Simulation summary

Crystal, Space group, System, Functional, Remark, Result, experiment
triclinic Rb3GaF6, #2, -, PET-MAD-S 1.6+D3(BJ) (machine-learned potential), -, E_form -3.1 eV atom⁻¹, -
tetragonal ordered Mg0.5Zn0.5O, #123, -1% [110] uniaxial strain, HSE06 hybrid DFT, -, calculated minimum direct band gap 4.689 eV, "Mg0.5Zn0.5O (alloy, P63mc): band gap 4.5 eV (film)"
monoclinic YSc3Al4Sn4, #8, -, GGA-PBEsol, without LO-TO splitting, ω_max(Γ) 287 1/cm, -
SrTe, P63/mmc, -, RS-DDH, -, calculated band-gap energy 2.8 eV, SrTe (Fm-3m): smallest direct gap 3.6 eV (optical spectroscopy)